At the PET-OMAD-S (machine-learned potential) level, B2 HfRu in Pm-3m shows a cell volume per atom of 16 A^3/atom. When it is measured, the volume is 16.90 Å³/atom (diffraction).
According to LDA, BeSO4 in I-4 (remark: doubtful) has a direction-averaged hole mass m_h (harmonic mean) of 3.700 m_e.
At the PBE level, Ge3Si in P-4m2 (+3% uniaxial strain along [001]) shows a cell volume per atom of 23 A^3/atom.
According to LDA, TiHfSi in F-43m, #216 has a computed electronic band gap of 0.0 eV.
At the LDA level, ordered Cs₀.₇₅Rb₀.₂₅F in Pm-3m, #221 shows a polycrystalline longitudinal sound velocity of 3.237 km/s, a S-wave velocity of the polycrystalline material of 1.614 km/s and a Debye temperature (elastic) of 188.0 K.
At the PET-MAD-S 1.6 (machine-learned potential) level, marcasite-type iron diselenide ((100) plane strained biaxially by +1.2%) shows an E_strain of 3.827 meV/atom and an average of the two in-plane principal stresses (tension taken as positive) of 2.940 GPa.
According to TASK, B3 aluminum arsenide (-1% [111] uniaxial strain) has an electron effective mass of 0.31 m_e. Experimentally, unstrained AlAs (F-43m) has an electron mass of 0.34 m_e (300 K, density-of-states, per valley).
According to HSE06, zinc-blende boron phosphide in F-43m, #216 (-0.5% [110] uniaxial strain) has a computed min. direct gap of 4.293 eV. As measured, BP (F-43m) has a smallest direct gap of 4.25 eV (film, photo- and electroreflectance).
At the WC level, delta-titanium mononitride shows a N(E) within ~0.2 eV of E_F of 0.406 states/eV per atom and an average Fermi velocity of 7.268 10⁵ m/s.
At the PET-OMAD-S (machine-learned potential) level, AgBaAs in P6₃/mmc, #194 shows a Voigt–Reuss–Hill shear modulus of 29.32 GPa, a Young's modulus (Voigt–Reuss–Hill average) of 73.29 GPa, an elastic stiffness constant C11 of 108.4 GPa, an elastic stiffness constant C12 of 35.61 GPa, an elastic stiffness constant C13 of 28.66 GPa and an elastic stiffness constant C33 of 58.59 GPa.
According to optB88-vdW, MgNaGe in P4/nmm, #129 has an E_f of -0.2 eV per atom.
At the PW91 level, half-Heusler HfNiSn in F-43m shows a computed electronic band gap of 0.4 eV. Experiment gives it a band gap of 0.49 eV (roughly, above 200 K, from the activation of conduction, on a single crystal).
According to PBEsol, tetragonal PTO in P4mm, #99 ((001) plane strained biaxially by +2%) has a bulk modulus B_0 of 98 GPa. When unstrained PbTiO3 (tetragonal perovskite, P4mm) is measured, the bulk modulus is 85.7 GPa (X-ray diffraction).
According to r2SCAN, InTi₂C MAX phase ((0001) plane strained biaxially by +2%) has a cell volume per atom of 15 A^3/atom.
At the PBEsol level, niobium arsenide in I4₁md, #109 (pressurized to 2.5 GPa) shows a ΔV/V_0 of -1.362 %.
At the AM05 level, NiAs-type PtSb in P63/mmc shows a bulk modulus B_0 of 135 GPa.